Simulation summary

At the HSE06 level, the v_Pt^{×} defect in Cs2PtSSe in Imm2 (35 atoms per supercell) (remark: doubtful: the moment doesn't fit the electron count, so bands are partly filled on this k-mesh) shows a calculated largest eigenvalue gap in the neighborhood of the Fermi level of 1.768 eV, a calculated energy gap between occupied and unoccupied states of 0.000 eV, a cell spin magnetic moment of 1.754 μB and a largest atomic spin magnetic moment of 0.213 μB.
According to HSE06, TaVPd6 in P4/mmm has a density of states within about 0.4 eV of the Fermi energy of 0.189 states/eV per atom and a largest atomic spin magnetic moment of 2.262 μB.
According to r2SCAN, NiSn in P63/mmc has a cell volume per atom of 17 Å³ per atom. As measured, it has a volume of 18.18 Å³/atom (diffraction).
According to HSE06, a neutral yttrium-on-manganese antisite defect in monoclinic BaMnS4Y in P2_1/m, #11 (28 atoms per supercell, pure elements as reference) (remark: doubtful: it includes the strain energy of another functional's geometry) has a defect formation enthalpy ΔHf of -2.5 eV.
According to PBEsol, a (101) surface slab of Pd4Si (≈9 Å thick, Pd → Pt substitution at the outermost Pd sites) has an average nearest-neighbor distance of 2.358 Å, a thickness d from the bottommost to the topmost atom of 7.773 Å and a shortest interatomic distance between a substituted site and the remainder of the film of 2.261 Å.
According to HISS, the (100) surface of CoPtNi2 in I-4m2 (7.2 Å film) (remark: doubtful: the cells may be in different spin or electronic states, so their differences needn't come from the stated change) has a net magnetization of 1.2 μB/atom.
At the r2SCAN+rVV10 level, Lu substituting for Hf in tetragonal SrHfO3 in I4/mcm (1 in 6) (remark: doubtful: it includes the strain energy of another functional's geometry) shows an energy of substitution of 3.3 eV.
At the PBEsol level, Bi substituting for Mg in MgF2 in Pbcn (1 in 8) shows a calculated largest eigenvalue gap in the neighborhood of the Fermi level of 4.488 eV and a calculated energy gap between occupied and unoccupied states of 0.801 eV. In the lab, undoped MgF2 (P42/mnm) shows a band gap of 12.4 eV (reflectance).
At the LDA level, LiAgHgBr4 in I-4 shows a calculated VBM–CBM gap of 1.4 eV.
At the r2SCAN level, the Bi_Ga defect in B1 gallium nitride (1/27 substitution) shows a calculated largest eigenvalue gap in the neighborhood of the Fermi level of 1.400 eV and a calculated energy gap between occupied and unoccupied states of 1.400 eV. As measured, undoped GaN (P63mc) has a band gap of 3.4 eV (bulk).
According to HSE06, MgPt2Al in P4/mmm has a density of states within about 0.2 eV of the Fermi energy of 0.226 states/eV per atom and a ⟨vF⟩ of 8.868 10⁵ m/s.
According to mBEEF, a (010)-oriented surface of InGa2BAs4 in Cm (film 9.8 angstroms in thickness) (remark: doubtful: it includes the strain energy of another functional's geometry) has a surface energy σ of 0.4 J m-2.
According to HSE06, the Cu_Pd defect in SrPdAuGa2 in Cmme (1/6 substitution) has a density of states within about 0.4 eV of the Fermi energy of 0.384 states/eV per atom.
At the EAM (force field) level, FeCoAu4 in Pm (remark: doubtful: it relaxed to a cell whose proportions differ from the given one's by over 8%) shows a cell volume per atom of 15 Å³ per atom.
At the vdW-DF3-opt1 level, a (11-20)-oriented surface of YAgS2 in P3m1 (film 6.0 angstroms in thickness) shows an ionisation energy of 5.3 eV.
At the r2SCAN level, the Cd_In defect in Ti3In in Pm-3n (1/8 substitution) shows an energy of substitution of 0.7 eV.